Simulation summary

crystal	space group	system	method	result	lab value
Zr2MgIn	Cmmm	-	RPA@r²SCAN	formation energy -0.19 eV per atom	-
BaB2ZrS3O3	P1	-	MACE-MPA-0 (machine-learned potential)	formation energy -2.05 eV per atom	-
Y2NiAuC	P4/mmm	-	r2SCAN	volume 18.2 Å³ per atom	-
In4AsBi3	R3m	-	PBEsol	formation energy 0.03 eV per atom	-
Ag2SiSe2Te	Cmc21	-	PBEsol	lowest optical phonon at the zone centre (negative if imaginary) 25.28 cm⁻¹	-
BiSbAlS4Br	Cm	-	HSE06+D3(BJ)	calculated smallest direct gap 2.197 eV	-
Ba2CuO2F	R-3m	-	r2SCAN	shear modulus (Hill average) 13.37 GPa; Young's modulus (Hill average) 36.77 GPa; elastic constant C11 83.55 GPa; elastic constant C12 53.66 GPa; elastic constant C13 40.07 GPa	-
ZrRuSe	F-43m	-	PBEsol	lowest optical phonon at the zone centre (negative if imaginary) 180.6 cm⁻¹	-
W6PtAl	Pm-3	-	PBEsol	Poisson's ratio (Hill average) 0.286; longitudinal speed of sound in a polycrystal 5.259 km/s; transverse speed of sound in a polycrystal 2.881 km/s; elastic Debye temperature 384.8 K	-
Zn2SeTe	P3m1	at 0.5 GPa	RS-DDH	calculated band gap 1.48 eV	ZnSe0.5Te0.5 (alloy, F-43m) at ambient pressure: band gap 2.3 eV
KCa2InCl6	R3	-	HSE06	calculated band gap 4.68 eV	-
In3Ga3SSe5	Cm	+1% biaxial strain parallel to (001)	SevenNet-0+D3(BJ) (machine-learned potential)	energy relative to the unstrained cell 0.873 meV/atom; mean in-plane stress, positive in tension 0.515 GPa	-
KRbLaBiSe4	P2/m	-	PET-MAD-S 1.6 (machine-learned potential)	bulk modulus 33 GPa	-
AlZn	I41/amd	-	PBEsol	formation energy 0.03 eV per atom	-
Sn4S5	I4/m	-	HSEsol	lowest optical phonon at the zone centre (negative if imaginary) 63.89 cm⁻¹	-
SrS	R3m	-	TM	volume 27.4 Å³ per atom	SrS (Fm-3m): volume 27.27 Å³/atom (diffraction)